Simulation summary

Compound & Space group & System & Functional & Remark & Result & experiment \\
\hline
BeCuGe$_{2}$Li$_{4}$ & #187 & - & isotropic Eliashberg theory in PBEsol & - & isotropic Migdal–Eliashberg critical temperature 0.0 K & - \\
Cl$_{6}$RbSb & #15 & - & r2SCAN & - & computed electronic band gap 2.49 eV & - \\
CH$_{3}$NH$_{3}$SnI$_{3}$ & #6 & - & HSE06 & - & computed electronic band gap 0.85 eV & - \\
AgIP$_{8}$ & #7 & - & r2SCAN & - & net magnetization 0.00 μB/atom & - \\
BaO$_{6}$SbSrY & #216 & - & DD-r2SCANH with spin-orbit coupling & - & computed electronic band gap 7.06 eV & - \\
Hg$_{2}$O$_{4}$U & #10 & - & r2SCAN+D4 & - & E$_{f}$ -2.00 eV atom⁻¹ & - \\
CsP$_{3}$Zn$_{4}$ & #123 & - & r2SCAN & - & atomic volume 21.4 Å3/atom & volume 21.56 Å³/atom (200 K, diffraction) \\
AlAsO$_{4}$ & #152 & - & r2SCAN & - & density 3.34 g/cm3; formation energy with respect to competing phases -91 meV/atom; atomisation energy per atom 5.15 eV atom⁻¹ & density 3.32 g/cm³ (alarsite) \\
LaLiO$_{6}$Ti$_{2}$ & #65 & - & HSE06 & - & computed electronic band gap 3.32 eV & - \\
PdAuTe4 & P2/m & - & r2SCAN+rVV10, for the best-conducting or the mean polarisation & above a zero of ε1 at 7.60 eV that is too damped to count & lowest plasmon energy for the most conductive or the average polarisation 17.96 eV & - \\
GeIrLiSc & #216 & - & anisotropic Eliashberg theory in PBEsol & - & critical temperature within the anisotropic Migdal–Eliashberg formalism 2.4 K & - \\
Zr4Nb5MoAl2 & Amm2 & - & r2SCAN & - & E$_{f}$ -0.17 eV atom⁻¹ & - \\
LiMoIr8 & P4/m & - & r2SCAN & - & net magnetization 0.00 μB/atom & - \\
CrKTe & #129 & - & r2SCAN+rVV10 & - & conduction-band effective mass 0.19 mₑ & - \\
NiO$_{2}$Sr & #63 & - & r2SCAN+U+rVV10 & - & net magnetization 0.00 μB/atom & - \\
AlHO$_{2}$ & #160 & - & r2SCAN+D4 & - & E$_{f}$ -2.51 eV atom⁻¹ & AlHO2 (boehmite, Cmcm): formation enthalpy -987.4 kJ/mol, or -2.558 eV/atom (298 K) \\
Pt$_{2}$RbS$_{3}$ & #166 & - & r2SCAN & without LO-TO splitting & highest phonon wavenumber at q = 0 (without LO–TO splitting) 352 cm⁻¹ & - \\
Au$_{2}$BaO$_{8}$Sr$_{4}$ & #139 & - & r2SCAN & - & atomic volume 15.6 Å3/atom & - \\
ClIPb & #62 & - & DD-RSH-CAM with spin-orbit coupling & - & computed DD-RSH-CAM direct–fundamental gap difference E$_{g}$,dir − E$_{g}$ 0.04 eV & - \\
AgScS2 & P3m1 & - & r2SCAN+rVV10 & - & net magnetization 0.00 μB/atom & - \\
KLiO$_{2}$Zn & #156 & - & r2SCAN & - & E$_{f}$ -1.67 eV atom⁻¹ & - \\
CsBeVO4 & F-43m & - & HSE06 & - & computed electronic band gap 4.96 eV & - \\
Be7TaO9F & P2221 & - & r2SCAN & - & atomic volume 8.0 Å3/atom & - \\
Ag$_{2}$KPS$_{4}$ & #121 & gap: HSE06, wavelength: 589, thickness: 500 & r2SCAN with independent particles and HSE06's gap, at long wavelengths & - & zero-frequency IPA refractive index n(0) 2.30; Δn(ω→0) in the IPA 0.135 & - \\